| Crystal | Space group | Case | Theory | Remark | Result | experiment |
|---|---|---|---|---|---|---|
| NbN | Fm-3m, No. 225 | - | revPBE | - | Fermi-surface average of v_F 8.572 10⁵ m/s | - |
| Cu3Au-type PtCu3 | - | lattice fixed to that of PtNi3 | SCAN | doubtful | Fermi-surface average of v_F 6.077 10⁵ m/s | - |
| HgSnN2 | P-6m2, No. 187 | - | vdW-DF | - | Fermi-surface average of v_F 2.626 10⁵ m/s | - |
| delta-TaN | Fm-3m, No. 225 | - | DFT-PBEsol | - | Fermi-surface average of v_F 10.18 10⁵ m/s | - |
| Ir3Pb | Pm-3m | - | MS2 | doubtful | Fermi-surface average of v_F 2.258 10⁵ m/s | - |
| GaAlNBi | Pmm2, No. 25 | - | WC | doubtful | Fermi-surface average of v_F 7.139 10⁵ m/s | - |
| MnCoPtPd | Pmmm, No. 47 | lattice fixed to that of MnCoPtNi | DFT-PBEsol | - | Fermi-surface average of v_F 2.805 10⁵ m/s; max. atomic spin moment m_s 2.834 μB | - |
| Ru3Si | Fm-3m | on the lattice of Fe3Si | DFT-PBEsol | - | Fermi-surface average of v_F 2.642 10⁵ m/s; free-carrier plasma energy averaged over all directions 5.463 eV; mean ρ_0 × λ over crystal directions 5.476 10⁻¹⁶ Ω m² | - |
| B2 CdAg | - | - | optB88-vdW | doubtful | Fermi-surface average of v_F 14.65 10⁵ m/s | - |
| FeCo2Si | Fm-3m | +1% biaxial strain in the (001) plane, other dimensions held | PW91 | - | Fermi-surface average of v_F 2.486 10⁵ m/s; max. atomic spin moment m_s 2.670 μB | unstrained FeCo2Si (L2_1 full Heusler, Fm-3m): ordered moment = 2.6 μB (for Fe, 300 K, XMCD at L2) |
| RuIr | P-6m2 | on the lattice of LiIr | SCAN | - | Fermi-surface average of v_F 6.044 10⁵ m/s | - |
| alpha-Co | - | - | DFT-PBE | doubtful | Fermi-surface average of v_F 3.338 10⁵ m/s | - |
| TaSiC2 | Pmm2, No. 25 | - | DFT-r2SCAN | doubtful | Fermi-surface average of v_F 3.965 10⁵ m/s | - |
| MnTe | P63/mmc | +3% biaxial strain in the (11-20) plane | WC | - | Fermi-surface average of v_F 3.265 10⁵ m/s; max. atomic spin moment m_s 3.885 μB | MnTe (P63/mmc): ordered moment = 4.62 μB (for Mn, at 2 K, by neutron diffraction, on a single crystal) |
| B2 CuPd | Pm-3m | +2% biaxial strain in the (001) plane, other dimensions held | DFT-PBEsol | - | Fermi-surface average of v_F 3.625 10⁵ m/s; strain energy E_s 11.14 meV per atom; half-trace of the in-plane stress tensor (compression negative) 6.771 GPa | - |
| InLiO | P4/mmm, No. 123 | - | DFT (LDA) | - | Fermi-surface average of v_F 6.963 10⁵ m/s | - |